First-principles data

In the lab, EuO (Fm-3m) shows a C44 of 54.2 GPa (78 K).
Task: estimate the DFT (PBEsol) result for rock-salt EuO.
Answer: elastic tensor component C33 239 GPa, elastic tensor component C44 58.7 GPa and elastic tensor component C66 58.7 GPa

Measurements on LiFePO4 (Pnma) find a saturation moment per atom of 0.6286 μB (orthorhombic olivine, single crystal, in a saturating field, 5 K, pulsed-field magnetization).
Q: What does HSE06+D3 give for alpha-LiFePO4 (remark: D3 may have made this false; in its own antiferromagnetic order)?
A: The magnetic moment is 0.00 μB/atom.

When AlN (F-43m) is measured, a = 4.38 Å (zincblende).
Q: What does HSE06 hybrid DFT give for AlN (F-43m)?
A: The lattice parameter a is 4.365 angstrom.

Q: What does PBEsol+U give for orthorhombic TbMnO3 (remark: of the electrons alone, at long wavelengths, on the crystal relaxed again in that, with a U of 3.9 eV on Mn)?
A: The refractive index is 2.55 and the refractive index anisotropy (Δn) is 0.138.

When TbScO3 (Pnma) is measured, a = 5.73, b = 7.916, c = 5.464 Å (orthorhombic perovskite, Pnma setting, powder X-ray diffraction, on the paper's own axes).
Task: estimate the vdW-DF3-opt2 result for TbScO3 (Pnma).
Answer: lattice parameter a 5.730 angstrom, b lattice parameter 7.892 angstrom and unit-cell parameter c 5.428 angstrom

Q: What does PBE+D3 give for Ba2Cu3O4Cl2 (I4/mmm, no. 139)?
A: The formation energy is -1.55 eV per atom.

Experimentally, YB6 (Pm-3m) has a Young's modulus of 383 GPa.
Q: What does BEEF-vdW give for YB6 (Pm-3m, no. 221)?
A: The isotropic shear modulus is 75.3 GPa, the tensile modulus (isotropic) is 197 GPa, the isotropic Poisson's ratio is 0.309, the elastic tensor component C11 is 455 GPa, the elastic tensor component C12 is 31.3 GPa and the elastic tensor component C13 is 31.3 GPa.

Task: estimate the r2SCAN+D3 result for Na3MoO4Cl (P4/nmm).
Answer: formation energy -2.23 eV per atom

Task: estimate the B3LYP result for o-LiBH4.
Answer: calculated bandgap energy 8.77 eV

Q: What does PBE+D3 give for ThCr2Si2-type BaPd2As2 (I4/mmm, no. 139)?
A: The formation energy is -0.76 eV per atom.

As measured, AgF (Fm-3m) has a band gap of 2.8 eV (4.8 K).
Q: What does HSE06+D3 give for rock-salt AgF (Fm-3m, no. 225)?
A: The calculated bandgap energy is 1.37 eV.

Task: estimate the revPBE result for GdAgGe (P-62m, no. 189).
Answer: longitudinal wave velocity vl 3.94 km/s, shear-wave speed 2.29 km/s and θ_Debye 270 K